Benchmark for RbBi(SCN)4 (P21212)

### Volume
| source | value | notes |
|---|---|---|
| DFT (r2SCAN) | 20.68 Å³/atom | calculated |
| expt. | 20.02 Å³/atom | diffraction |